Experimentally, YCu4Al8 (I4/mmm) has a = 8.72, c = 5.16 Å (CeMn4Al8 type). Calculations on YCu4Al8 (space group I4/mmm) with DFT-PBE yield a unit-cell edge length a of 8.804 Å, a lattice parameter c of 5.137 Å, a calculated density of 4.662 g/cm3 and an average nearest-neighbor distance ⟨d_NN⟩ of 2.636 Å. With rigid-ion Morse (force field), we obtain for triclinic CaGe2O5 (ε_[010] = +3%, uniaxial) (remark: doubtful) an elastic strain energy of 3.841 meV atom⁻¹ and a uniaxial stress σ (positive in tension) of 3.608 GPa. Experimentally, TiCu (P4/nmm) has a formation enthalpy of -22.2 kJ/mol (powder, calorimetry). Calculations on TiCu (space group P3m1) with DFT-r2SCAN (remark: doubtful: it includes the strain energy of another functional's geometry) yield a formation energy of 0.13 eV atom⁻¹. With DFT (LDA), we obtain for Ti4MoN5 (space group C2/m) (biaxially strained by -2% in the (001) plane) a DOS within ~0.2 eV of E_F of 0.363 states/eV per atom. Calculations on antiperovskite Ca3PbO (space group Pm-3m) (-1% uniaxial strain along [110]) with AM05 (remark: without LO-TO splitting) yield a highest optical phonon frequency at Γ of 292 cm-1. Calculations on InSn (space group P63/mmc) with DFT-PBEsol yield a DOS within ~0.2 eV of E_F of 0.525 states/eV per atom. With MACE-MPA-0 (machine-learned potential), we obtain for famatinite-type Ga0.75Al0.25As (ε_[100] = +2%, uniaxial) a wavenumber of the lowest-lying optical phonon at the Brillouin zone centre (negative if imaginary) of 84.69 cm-1. With GLLB-SC, we obtain for ordered W0.5Mo0.5SeTe (space group P3m1) a calculated min. direct gap of 1.450 eV. With optB88-vdW, we obtain for ordered W0.5Mo0.5Si2 (space group Cmme) a calculated bandgap energy of 0.00 eV. Calculations on ordered In0.5Al0.5As0.5Sb0.5 (space group R3m) (keeping the GaAlAsSb lattice) with PET-OMAD-S (machine-learned potential) yield a wavenumber of the lowest-lying optical phonon at the Brillouin zone centre (negative if imaginary) of 28.27 cm-1. Calculations on CaF2-type PtAl2 (biaxially strained by -1% in the (001) plane) with PET-OMAD-S (machine-learned potential) yield an elastic strain energy of 1.702 meV atom⁻¹ and an average in-plane normal stress (+ tensile, − compressive) of -1.588 GPa. With SevenNet-l3i5 (machine-learned potential), we obtain for YScGaN3 (space group Imm2) a wavenumber of the lowest-lying optical phonon at the Brillouin zone centre (negative if imaginary) of -153.2 cm-1. Calculations on TiSi3O8 (space group Immm) with DFT-r2SCAN yield a calculated min. direct gap of 2.253 eV. Calculations on Ti2CN (space group P4/mmm) with DFT-PBEsol yield a calculated bandgap energy of 0.00 eV. With DFT-PBE, we obtain for Mn3Co3Ga2 (space group R-3m) (remark: doubtful) a formation energy of -0.14 eV atom⁻¹. With TPSS, we obtain for Nb3MoS8 (space group R3m) (remark: doubtful) a DOS within ~0.4 eV of E_F of 0.558 states/eV per atom. Measurements on SrTiO3 (Pm-3m) find a shear modulus of 117 GPa (cubic perovskite), a Young's modulus of 267 GPa, a C11 of 318 GPa (cubic, single crystal, 298 K), a C12 of 102.5 GPa (cubic perovskite, single crystal, 295 K), a C44 of 123.6 GPa (single crystal, 293 K, ultrasonic) and a Poisson's ratio of 0.226 (perovskite, cubic, 298 K, Hill average of single-crystal constants, ultrasonic pulse). Calculations on cubic SrTiO3 with MACE-MPA-0 (machine-learned potential) yield an arithmetic mean of the Voigt and Reuss shear moduli of 108.3 GPa, a Young's modulus (Voigt–Reuss–Hill average) of 269.0 GPa, a C11 of 313.9 GPa, a C12 of 103.9 GPa, a C44 of 110.5 GPa and a Poisson's ratio (Hill) of 0.242. With DFT-PBEsol, we obtain for AlPAs2 (space group P-3m1) (remark: doubtful: it includes the strain energy of another functional's geometry) a formation energy of 0.02 eV atom⁻¹. With DFT-PBEsol, we obtain for Mn3Co6Ga2Si (space group I4/mmm) (biaxially strained by -0.5% in the (001) plane) a unit-cell edge length a of 3.937 Å, a lattice parameter c of 17.00 Å, a calculated density of 8.648 g/cm3, an average nearest-neighbor distance ⟨d_NN⟩ of 2.408 Å, a minimum first-shell coordination distance d_min of Ga of 2.436 Å and a longest Ga–neighbour distance in the first coordination sphere of 2.454 Å. When GaAs (F-43m) is measured, the bulk modulus is 75.5 GPa (300 K, adiabatic). With GFN1-xTB (tight binding), we obtain for GaAs (space group P63/mmc) a bulk modulus K of 66 GPa. With DFT-PBE, we obtain for FeCo2Ni (space group P4/mmm) a formation energy of -0.03 eV atom⁻¹. Experiment gives Al (Fm-3m) a volume of 16.60 Å³/atom (diffraction). With DFT-PBE, we obtain for hexagonal close-packed Al an average volume per atom of 16.6 Å³/atom. With DFT-r2SCAN, we obtain for Ba2SrTi3O9 (space group Cmmm) (at 5 GPa) a longest Sr–neighbour distance in the first coordination sphere of 2.785 Å and a relative volume variation of -2.548 %. With DFT-PBEsol, we obtain for GeHfO4 (space group P-421m) a calculated min. direct gap of 2.513 eV.